Computed values

Within r2SCAN+rVV10, a neutral Sc-on-Al antisite in ScAlO3 (space group R32) (40-atom cell, from the pure elements) (remark: doubtful: it includes the strain energy of another functional's geometry) is found to have a ΔEf of -1.28 eV.
Within PBEsol, Pd4Ni2Si3 (space group Amm2, No. 38) is found to have a cell volume per atom of 12.9 Å3/atom.
the FeMoSi2 (001) surface (space group P21, No. 4) (14.0 Å film) was studied in PBEsol, where its average DOS within approximately ±0.2 eV of the Fermi level equals 0.866 states/eV per atom, its DOS spin polarization near EF equals -7.72 % and its largest atomic spin magnetic moment equals 1.335 μ_B.
Within PET-OMat-S+D3(BJ) (machine-learned potential), AlB2P2As (space group Imm2, No. 44) is found to have a K0 of 118 GPa.
Within r²SCAN, a (110) film of GaAs (about 10 Å thick, with Sb for the outermost As) is found to have an electron affinity χ of 4.08 eV.
ordered YSc1.5AlIn0.5N4 (space group Pmm2, No. 25) was studied in PET-OMat-S (machine-learned potential), where its cell volume per atom equals 11.9 Å3/atom.
Within PBE, a Co substitutional on Pd (Co_Pd) (9-fold site) in YPdAl (space group P31m, No. 157) (1 in 9) (remark: doubtful: it includes the strain energy of another functional's geometry) is found to have an energy of substitution of 1.50 eV.
Within LDA, PtPdNi2Ge4 (space group Pm, No. 6) (remark: doubtful: it includes the strain energy of another functional's geometry) is found to have a heat of formation of -0.44 eV atom⁻¹.
Within HSE06@PBE, the ZnSnO3 (001) surface (space group C2/m, No. 12) (17.6 Å film) is found to have a theoretical Eg^dir of 2.995 eV. Experiment gives bulk ZnSnO3 (R-3) an optical gap of 3.7 eV (at an unstated temperature, by optical absorption).
A neutral Si vacancy in B20 CoSi (space group P213) (32-atom cell, Co-rich) was studied in PET-OMat-S (machine-learned potential), where its ΔEf equals 0.84 eV.
Within r²SCAN, a sheet of LiTa2S4 (space group P-3m1, No. 164) (1 layer) is found to have a theoretical electronic band gap of 0.00 eV.
Within rVV10, a sheet of MnSb2F12 (space group P-1) (1 layer) is found to have an energy of cleavage of 0.26 J m-2.
A Ge substitutional on Sn (Ge_Sn) (3-fold site) in MgAu2PbSn2 (space group R3m, No. 160) (12.5% Ge) was studied in PBEsol, where its average DOS within approximately ±0.4 eV of the Fermi level equals 0.399 states/eV per atom.
A Cl substitutional on Se (Cl_Se) in ordered ZnSe0.5Te0.5 (space group R3m, No. 160) (1 in 7) was studied in LDA (remark: doubtful: it includes the strain energy of another functional's geometry), where its energy of substitution equals 0.84 eV.
the wurtzite MgO (11-20) surface (space group P63mc, No. 186) (6.6 Å film) was studied in rigid-ion Morse (force field), where its surface formation energy equals 1.28 J m-2. Measurements on MgO (Fm-3m) find a mean surface energy of 1 J/m² (298 K).
Within PBE, the CuPt-ordered GaP0.5As0.5 (11-20) surface (5.8 Å film) is found to have an electron affinity χ of 4.97 eV.
Ge substituting for Al (next to 3 N) in In3Al3N4P2 (space group P3m1) (11.1% Ge) was studied in r²SCAN, where its average DOS within approximately ±0.4 eV of the Fermi level equals 0.082 states/eV per atom.
Within PBE, the Zn6SSe5 (010) surface (space group Cm, No. 8) (12.1 Å film) is found to have a surface formation energy of 0.31 J m-2.
A Br substitutional on Te (Br_Te) (site 1 of 4) in BiSbSeTe2 (space group Cm, No. 8) (1 in 12) was studied in LDA (remark: doubtful), where its net spin magnetisation per cell equals 0.000 μ_B and its largest atomic spin magnetic moment equals 0.000 μ_B.
Within PBEsol, cubic diamond (C) is found to have a cell volume per atom of 5.6 Å3/atom. Measurements on it find a volume of 5.67 Å³/atom (293 K, diffraction).
CdHgSTe (space group R3m) was studied in PET-OMat-S (machine-learned potential), where its heat of formation equals -0.28 eV atom⁻¹.
A neutral Pt vacancy (V_Pt) in delafossite PtCoO2 (28-atom cell, from the pure elements) was studied in PBE, where its ΔEf equals 1.57 eV.
A neutral N vacancy (V_N) (site 1 of 2) in beta-Si3N4 (28-atom cell) was studied in PBEsol, where its net spin magnetisation per cell equals 1 μ_B and its largest atomic spin magnetic moment equals 0.106 μ_B.
the fluorite-type NiSi2 (111) surface (6.2 Å film) was studied in LDA (remark: doubtful: it includes the strain energy of another functional's geometry), where its surface formation energy equals 1.31 J m-2.